1. Ba5SrO6 (C2/m): GGA-PBEsol volume per atom 20.0 Å³/atom
2. γ-copper(I) iodide (No. 216): GGA-PBEsol volume per atom 26.2 Å³/atom; vs measured: volume 29.08 Å³/atom (diffraction)
3. 4H-silver (No. 194): GGA-PBEsol volume per atom 16.7 Å³/atom; vs measured: volume 18.04 Å³/atom (diffraction)
4. V$_{2}$MoSi (No. 131): GGA-PBEsol volume per atom 13.2 Å³/atom
5. Pd$_{8}$Sn (No. 139): SevenNet-l3i5 (machine-learned potential) volume per atom 16.0 Å³/atom
6. Bi3CuGeSe7 (P63): MACE-MPA-0 (machine-learned potential) volume per atom 27.7 Å³/atom
7. Ca$_{2}$ScSbO$_{6}$ (No. 14): r²SCAN volume per atom 12.2 Å³/atom
8. zinc selenide (No. 59): Stillinger-Weber (force field) volume per atom 26.9 Å³/atom; vs measured: ZnSe (F-43m): volume 22.76 Å³/atom (diffraction)
9. FeAuSb$_{4}$ (No. 10): r²SCAN volume per atom 22.9 Å³/atom
10. Rb$_{2}$KAg$_{3}$C$_{6}$ (No. 12): r²SCAN volume per atom 25.9 Å³/atom
11. ordered Mg$_{0.8}$Zn$_{0.2}$Se (No. 119): HSE volume per atom 25.6 Å³/atom
12. CaThBr$_{6}$ (No. 51): PET-OMat-S+D3(BJ) (machine-learned potential) volume per atom 28.8 Å³/atom
13. Mg$_{2}$ZnO$_{3}$ (No. 15): ωB97X volume per atom 9.6 Å³/atom
14. WPd$_{3}$Cu$_{2}$ (No. 123): r²SCAN volume per atom 13.8 Å³/atom
15. Al$_{8}$C$_{2}$S$_{7}$O (No. 8): HSE volume per atom 18.6 Å³/atom
16. Cs$_{2}$ScInO$_{4}$ (No. 10): GGA-PBEsol volume per atom 16.3 Å³/atom